wurtzite AlSb, +4.5% shear strain between [1-100] and [0001] by PBEsol => calculated band gap 0.88 eV [experiment: unstrained AlSb (zincblende, F-43m): band gap 1.6 eV (0 K)]
ordered HfSn0.5Si0.5O4 (Imm2) by PBEsol => atomic volume 11.2 Å³ per atom
beta-Sn by revPBE+D3(BJ) => DOS within ~0.2 eV of EF 0.465 states/eV per atom, average vF 12.93 10⁵ m/s
ordered Zr0.5Ti0.5N (R-3m), -0.8% biaxial strain in the (0001) plane by SevenNet-l3i5 (machine-learned potential) => strain-induced change in total energy 1.789 meV per atom, ⟨σ∥⟩ (tension positive) -3.304 GPa
Nb3AsP2 (Cm) by PET-MAD-S 1.6 (machine-learned potential) => atomic volume 16.5 Å³ per atom
MoReS2Te2 (Imm2), -1% biaxial strain in the (010) plane by PBEsol => atomic volume 21.1 Å³ per atom
RbSrInP2 (P-4m2) by PBEsol => calculated Eg (direct) 0.636 eV
wurtzite InP (P63mc) by GFN1-xTB (tight binding) => arithmetic mean of the Voigt and Reuss shear moduli 25.63 GPa, polycrystalline Young's modulus (Hill) 68.28 GPa, stiffness matrix element C11 103.7 GPa, stiffness matrix element C12 51.81 GPa, stiffness matrix element C13 43.29 GPa, stiffness matrix element C33 126.7 GPa [experiment: InP (F-43m): shear modulus 34 GPa; InP (zincblende, F-43m): Young's modulus 93.8 GPa (isotropic polycrystal average)]
Al6PAs3Sb2 (Cm), at 2 GPa by PBE => electron effective mass m* 0.34 mₑ
PbSi5N8 (R-3m), +3% biaxial strain in the (0001) plane by PBEsol (remark: doubtful) => ε∞ (isotropic average) 6.596
In2GaAlN4 (Pm), +1% uniaxial strain along [010] by GFN1-xTB (tight binding) => atomic volume 15.0 Å³ per atom
Ti5CN4 (C2/m), +2.25% shear strain between [001] and [010] by LAK => DOS within ~0.2 eV of EF 0.348 states/eV per atom
cubic CaSnO3 by r²SCAN => electron effective mass m* 0.25 mₑ
rutile GeO2 by SevenNet-0 (machine-learned potential) => formation energy from the elements -1.66 eV per atom [experiment: formation enthalpy -580.1 kJ/mol, or -2.004 eV/atom (298.15 K)]
β-SiC by GFN1-xTB (tight binding) => total energy with respect to the P63mc structure (form 1) -10.70 meV per atom
SrCdO2 (R-3m) by r²SCAN (remark: doubtful: it includes the strain energy of another functional's geometry) => formation energy from the elements -2.07 eV per atom
ilmenite NaBiO3 (R-3), at 6 GPa by PBE => volumetric strain -8.843 %
GaIn2Sb3 (Cc) by PBEsol => atomic volume 32.5 Å³ per atom
Si5Ge2Sn3 (R3m), at 3 GPa by PBEsol => volumetric strain -4.069 %
Pb3Ti2SnO9 (Cm) by BLYP => formation energy from the elements -2.20 eV per atom
Sr2TiNbO6 (P4/mmm), +0.5% biaxial strain in the (001) plane by PBEsol => DOS within ~0.2 eV of EF 0.192 states/eV per atom, strain-induced change in total energy 0.652 meV per atom, ⟨σ∥⟩ (tension positive) 2.015 GPa
Mn3Ag4ZnO8 (C2/m) by PBE+U => atomic volume 12.1 Å³ per atom
colquiriite LiCaAlF6, -1.5% biaxial strain in the (0001) plane by PBEsol => a-axis length 4.928 Å, c lattice constant 9.778 Å, mass density 3.035 g/cm^3, average nearest-neighbor distance 1.881 Å, minimum first-shell distance around Li 1.977 Å, largest Li–ligand distance in the first coordination shell 1.977 Å [experiment: unstrained LiCaAlF6 (colquiriite, P-31c): a = 5.02, c = 9.67 Å; unstrained LiCaAlF6 (trigonal, P-31c): density 2.99 g/cm³ (300 K)]
high cristobalite (SiO2), -2% biaxial strain in the (110) plane by r²SCAN => calculated band gap 5.93 eV [experiment: unstrained SiO2 (phase not stated): band gap 9.2 eV]
ordered ZnS0.5Se0.5 (P3m1), +1% uniaxial strain along [0001], other dimensions held by PBEsol => average nearest-neighbor distance 2.372 Å, minimum first-shell distance around S 2.328 Å, largest S–ligand distance in the first coordination shell 2.364 Å
RbBiTe2 (P6_3/mmc) by PBEsol => stiffness matrix element C13 18.47 GPa, stiffness matrix element C33 45.20 GPa, stiffness matrix element C44 17.22 GPa, Poisson's ratio from the Hill-averaged bulk and shear moduli 0.273, longitudinal wave speed cL in a polycrystal 2.779 km s⁻¹, transverse wave speed cT in a polycrystalline solid 1.554 km s⁻¹
trirutile ZnTa2O6 by HSE06@PBE => calculated band gap 4.70 eV [experiment: ZnTa2O6 (Pbcn): band gap 4.36 eV]
ordered Hf0.5Zr0.5S2 (R-3m), at 6 GPa by PBEsol => DOS within ~0.2 eV of EF 0.251 states/eV per atom
ordered Hf0.5Ti0.5S2 (P-3m1), +2% biaxial strain in the (0001) plane by PET-OMat-S+D3(BJ) (machine-learned potential) => lowest zone-centre optic mode frequency (negative when imaginary) -48.85 cm-1
Sn3Pb3Si2 (P3m1) by SevenNet-l3i5 (machine-learned potential) => lowest zone-centre optic mode frequency (negative when imaginary) 17.91 cm-1
ScGeSbTe4 (P2) by PBEsol => atomic volume 29.3 Å³ per atom
ordered Ge0.125Si0.875 (R3m), on the lattice of SnSi7 by GFN1-xTB (tight binding) => calculated Eg (direct) 1.089 eV